DFT results

Compound  Space group  Case  Theory  Remark  ΔH$_{f}$ [eV atom⁻¹]  measured
Na$_{2}$HfI$_{6}$  R$\bar{3}$  2D sheet, thickness 1 layer  rev-vdW-DF2  -  -1.31  -
FeAsO4  Pmn21  -  PBEsol  not the ground state  -1.10  FeAsO4 (P21/c): formation enthalpy = -899 kJ/mol (298.15 K, calorimetry)
Ag4Si  P-421c  -  PBEsol  -  0.05  -
IrRh$_{5}$Sn$_{8}$  P$\bar{1}$  -  r2SCAN  -  -0.38  -